DFT results

According to PBEsol, Sc2TeS (R3m) (+2% biaxial strain in the (11-20) plane) has a calculated band gap of 0.00 eV.
According to PBEsol, Hf2PdIn (P4/mmm) (on the lattice of Hf2CuIn) has a resistivity from phonons at 300 K (in the basal plane) of 30.58 μΩ cm, a resistivity from phonons at 300 K (along c) of 23.73 μΩ cm, an electron-phonon coupling constant λ of 0.472 and an electrons' mean free path at 300 K of 4.768 nm.
According to PBEsol, MgV4GaC2 (P-6m2) has a resistivity at 300 K of 34.7 μΩ cm.
At the PBEsol level, Mg2HgZnTe4 (Pmm2) shows a hole mass (harmonic mean over directions) of 0.247 m_e, a shear modulus (Hill average) of 14.19 GPa, a Young's modulus (Hill average) of 38.10 GPa, a Poisson's ratio (Hill average) of 0.343 and a longitudinal speed of sound in a polycrystal of 3.337 km/s.
At the r2SCAN+SOC level, NbHf₂C₃ (#164) (ε_[0001] = +1.6%, uniaxial) shows a calculated band gap of 0.00 eV.
According to r2SCAN, PdSrH₆ (#166) (in the SrNiH₆ lattice) has a static permittivity of 11.4.
According to PBEsol, NiPdGe (#129) has a volume of 13.3 Å³ per atom.
According to PET-OMAD-S (machine-learned potential), AgCNS (#160) has an energy of formation of 0.27 eV per atom. In experiments on AgCNS (thiocyanate, C2/c), the formation enthalpy is 21 kcal/mol, or 0.228 eV/atom (298 K).
According to optB86b-vdW, Pb3HgSTe3 (Amm2) (remark: doubtful: it includes the strain energy of another functional's geometry) has an energy of formation of -0.33 eV per atom.
At the HSE06 level, Ag₃Rb₂FrP₂ (#166) shows a calculated band gap of 2.00 eV.
According to PBEsol, Ni₂NbHf₃ (#42) has an elastic Debye temperature of 231.8 K.
At the PBEsol level, ScNaTe2 (P-3m1) shows a volume of 28.2 Å³ per atom.
According to LDA, stannite copper zinc germanium selenide (under biaxial strain of +1% in the (001) plane) has a volume of 20.9 Å³ per atom. As measured, unstrained Cu2ZnGeSe4 (I-42m) has a volume of 21.73 Å³/atom (diffraction).
According to r2SCAN, NiTaTi (#69) has a resistivity at 300 K of 62.1 μΩ cm.
At the AM05 level, beta″-Al₃Mg (in the MgGa₃ lattice) shows a density of states within about 0.2 eV of the Fermi level of 0.347 states/eV per atom.
At the optB88-vdW level, Al₃In₄P₆Sb (#8) (+4.5% [001]/[010] shear strain) shows a calculated smallest direct gap of 1.040 eV.